Calculated properties

We ran LDA on the (11-20) trigonal LN surface (10.3 Å thick film) and found that its calculated min. direct gap is 3.077 eV. In the lab, bulk LiNbO3 (R3c) shows a smallest direct gap of 4.12 eV (optical absorption).
When Sb substituting for Pt in LiPtF6 (R-3) (1 in 4) is calculated with PW91 (remark: doubtful: it includes the strain energy of another functional's geometry), the substitutional energy is -6.39 eV.
We ran PBE on monoclinic Al2GaIn5N8 (Pm) and found that its volume per atom is 13.9 Å³/atom.
When orthorhombic silicon dioxide (SiO2) (P212121) is calculated with PBEsol, the cell parameter a is 7.035 Å, the lattice constant b is 7.134 Å and the c-axis length is 7.134 Å. In experiments on it, a = 7.09, b = 7.22, c = 7.3 Å (diffraction, on the paper's own axes).
We ran RPBE+D3 on a neutral vacant Se site in cubic ordered CdSe0.75S0.25 (Pm-3m) (32-atom supercell, referenced to the pure elements) (remark: doubtful: it includes the strain energy of another functional's geometry) and found that its formation energy is 1.93 eV.
We ran HSE06 on the (11-20) surface of HgZnTe2 (R3m) (6.7 Å film) and found that its E_vac − E_CBM is 3.68 eV.
When the (11-20) trigonal NiRu2 surface (P-3m1) (5.3 Å thick film) is calculated with AM05, the vacuum work function is 4.17 eV.
We ran PBEsol on a neutral S interstitial in SrMg2CS (P3m1) (30-atom cell, from the pure elements) and found that its formation energy is -0.37 eV.
When the (0 1 0) orthorhombic nickel monogermanide surface (6.9 Å thick film) is calculated with PBEsol, the vacuum work function is 4.67 eV.
We ran PBE on the (101) surface of CoNiSi4 (P4/mmm) (12.3 Å film) (remark: doubtful: the k-mesh, or the interpolation on it, may be too coarse) and found that its density of states within about 0.2 eV of the Fermi energy is 0.264 states/eV per atom.
When the (11-20) hexagonal Co3Ge2 surface (P-6m2) (3.9 Å thick film) is calculated with PBEsol, the vacuum work function is 4.86 eV.
When monoclinic Al5AsP2Sb2 (C2) is calculated with MACE-MPA-0 (machine-learned potential), the incompressibility is 73 GPa.